DFT results

Within LAK, Pd3In2 in R-3m is found to have a mean atomic volume of 19 Å^3/atom.

CdI2-type cobalt(II) bromide (spins alternating (10-11) planes) was studied in rev-vdW-DF2, where its mean atomic volume equals 23 Å^3/atom.

AgInNi2 in F-43m was studied in MACE-MPA-0 (machine-learned potential), where its mean atomic volume equals 15 Å^3/atom.

Within PBE, WC-type niobium nitride is found to have a mean atomic volume of 11 Å^3/atom. As measured, NbN (P-6m2) has a volume of 10.44 Å³/atom (diffraction).

MoVS2Se2 in P-6m2 (-1.2% biaxial strain in the (0001) plane) was studied in PBE+D3(BJ), where its mean atomic volume equals 18 Å^3/atom.

N5NbTi2Zr2 in C2/m (-2% biaxial strain in the (001) plane) was studied in rev-vdW-DF2, where its mean atomic volume equals 11 Å^3/atom.

Within RPBE, Al5InP6 in P31m is found to have a mean atomic volume of 22 Å^3/atom.

CoFeNi5Pt in P4/mmm (+2.4% uniaxial strain along [110]) was studied in PET-OMat-S (machine-learned potential), where its mean atomic volume equals 12 Å^3/atom.

wurtzite zinc telluride in P63mc was studied in PBE, where its mean atomic volume equals 30 Å^3/atom. Measurements on ZnTe (P63mc) find a volume of 27.59 Å³/atom (diffraction).

S2Se4Sn3 in C2/m (+1.5% biaxial strain in the (100) plane) was studied in PBE+D3(BJ), where its mean atomic volume equals 25 Å^3/atom.

Within r2SCAN, KLaS4Si in P21/m (-1% uniaxial strain along [100]) is found to have a mean atomic volume of 26 Å^3/atom.

Within PBE, Hf2N4RuTi in Pmmm (at 2 GPa) is found to have a mean atomic volume of 11 Å^3/atom.

Within PBE, TaNbO5 in Pm (-1.5% uniaxial strain along [100]) is found to have a mean atomic volume of 14 Å^3/atom.

GeSi9 in I-4 (-0.8% biaxial strain in the (001) plane) was studied in GFN1-xTB (tight binding), where its mean atomic volume equals 22 Å^3/atom.

Within PBEsol, Hf3SnO8 in I-42m is found to have a mean atomic volume of 11 Å^3/atom.

TaO2F (tantalum dioxyfluoride) in P42/mmc (+3% biaxial strain in the (001) plane) was studied in PBE, where its mean atomic volume equals 16 Å^3/atom.

Within SevenNet-0+D3(BJ) (machine-learned potential), BaHf2O5 in C2/m is found to have a mean atomic volume of 15 Å^3/atom.

Within PET-OMat-S (machine-learned potential), BHfW in P3m1 is found to have a mean atomic volume of 15 Å^3/atom.

Within PBEsol, Pd in Fm-3m is found to have a mean atomic volume of 15 Å^3/atom. In the lab, it shows a volume of 14.75 Å³/atom (diffraction).

Within MACE-MPA-0 (machine-learned potential), PtSi4Ti3 in Pm is found to have a mean atomic volume of 15 Å^3/atom.

Within PBE, AlAsGaN in R3m is found to have a mean atomic volume of 17 Å^3/atom.

Within r2SCAN+rVV10, Mo3Se4Te4V in Cm (-0.5% uniaxial strain along [100]) is found to have a mean atomic volume of 23 Å^3/atom.

Within r2SCAN+rVV10, Co2MoSi2Ti in Pmn21 is found to have a mean atomic volume of 12 Å^3/atom.

O8Si3Sn in C2 was studied in PBEsol, where its mean atomic volume equals 16 Å^3/atom.

Within PBE, Ti5CoSb2 in I4/mcm (-3% biaxial strain in the (100) plane) is found to have a mean atomic volume of 17 Å^3/atom.

Within GFN1-xTB (tight binding), In5P4Sb in R3m (-2% biaxial strain in the (0001) plane) is found to have a mean atomic volume of 27 Å^3/atom.

Within MACE-MPA-0 (machine-learned potential), Mg6O7Zn in R-3m is found to have a mean atomic volume of 10 Å^3/atom.

Cu2Sc in I4/mmm was studied in PBE, where its mean atomic volume equals 15 Å^3/atom.

Within r2SCAN, NiRu2Si6 in I4/mmm is found to have a mean atomic volume of 14 Å^3/atom.

Within r2SCAN, NbRh in Pmma (+2% uniaxial strain along [010]) is found to have a mean atomic volume of 16 Å^3/atom. When unstrained NbRh (Pmma) is measured, the volume is 15.25 Å³/atom (diffraction).

GeN4Si2 in Pm (+2.4% biaxial strain in the (100) plane) was studied in PBE, where its mean atomic volume equals 12 Å^3/atom.

Within LDA, CdTe2Zn in R3m (+2% biaxial strain in the (0001) plane) is found to have a mean atomic volume of 31 Å^3/atom.